Simulation summary

At the r2SCAN level, tetragonal TiTaNb4Mn9Sn5 (No. 82) shows a max. atomic moment of 3.46 Bohr magnetons, a μ_0M_s of 0.89 T, an absolute spin polarisation at the Fermi level of 14 % and a ferromagnetic stabilization energy relative to the lowest competing magnetic order of 74 meV per magnetic atom.
According to HSE06, chalcopyrite ZnGeP2 (I-42d) has a calculated min. direct gap of 2.04 eV. When it is measured, the smallest direct gap is 2.37 eV (chalcopyrite, 300 K, A transition, pseudodirect material).
At the PBEsol level, orthorhombic CoPd9Tl2As2 (No. 35) shows a formation energy of -0.28 eV per atom.
At the r2SCAN level, cubic NaMgSb (No. 216) shows a bulk modulus B of 35 GPa.
According to AFQMC on cohesion (with the RPA's size correction), monoclinic SiPN3 (No. 9) has an AFQMC cohesive energy of 5.35 eV per atom and a correlation share of E_coh of 44 %.
At the r2SCANh level, triclinic Li22Mg5Mn4N18 (No. 1) shows a formation energy of -0.61 eV per atom.
According to r2SCAN, In7Si (Im-3m) has a mean atomic volume of 25.2 Å^3/atom.
At the SCAN level, monoclinic Al2SiO5 (No. 15) shows a mean atomic volume of 8.4 Å^3/atom. Experiment gives Al2SiO5 (P-1) a volume of 9.17 Å³/atom (diffraction).
According to HSE06, Fr4SnTe4 (P-421c) has a calculated bandgap energy of 2.30 eV.
At the r2SCAN level, rhombohedral Ru3O8 (No. 146) (remark: the magnetic order is undecided) shows a magnetization M of 0.00 μB/atom.
According to r2SCAN, orthorhombic LaCmAu2 (No. 57) has a mean atomic volume of 26.4 Å^3/atom.
According to r2SCAN+U+rVV10, triclinic AuVCl6 (No. 2) (remark: the magnetic order is undecided) has a max. atomic moment of 0.90 Bohr magnetons, a μ_0M_s of 0.05 T and a ferromagnetic stabilization energy relative to the lowest competing magnetic order of 0.0 meV per magnetic atom.
According to r2SCAN, orthorhombic LaFe2GeC (No. 63) has an elastic shear modulus of 64 GPa and a Young's modulus of 160 GPa.
According to r2SCAN+rVV10, tetragonal CuMgMnPtSe4 (No. 129) has a formation energy of -0.62 eV per atom.
At the r2SCAN level, the (110) surface of Ta3N4 (I-43d) shows a surface energy γ of 0.09 J m-2.
At the r2SCAN level, orthorhombic MoTc2Ni3Si3 (No. 62) shows a formation energy of -0.47 eV per atom.
At the r2SCAN level, orthorhombic Th2Fe2In (No. 65) shows a formation energy of -0.12 eV per atom.
At the PBEsol+DMFT at 600 K with a fixed double counting level, orthorhombic VPdAu (No. 44) (double counting: fixed, bands: pbesol, kelvin: 600) shows a relative DMFT spectral weight of the magnetic ions at the poorer gap edge (taken as 0 for no gap or a gap set by a wide band) of 0.00 %.
According to HSE06, tetragonal BeB2O4 (No. 82) has a calculated bandgap energy of 8.76 eV.
According to r2SCAN+rVV10, monoclinic GeSb2Se5 (No. 12) has a formation energy of -0.27 eV per atom.
According to r2SCAN, tetragonal BaC2 (I4/mmm) has a magnetization M of 0.00 μB/atom.
According to derived from the RPA on formation and cohesion (on r2SCAN's orbitals), monoclinic RbCaScS3 (No. 11) has a RPA heat of formation per unit mass of 4.592 kJ/g.
According to HSE06, tetragonal Mg2AuF6 (No. 136) has a calculated bandgap energy of 2.61 eV.
At the r2SCAN+U level, Bi3V16O32 (P1) (remark: the magnetic order is undecided) shows a max. atomic moment of 1.39 Bohr magnetons, a μ_0M_s of 0.46 T and a ferromagnetic stabilization energy relative to the lowest competing magnetic order of 1 meV per magnetic atom.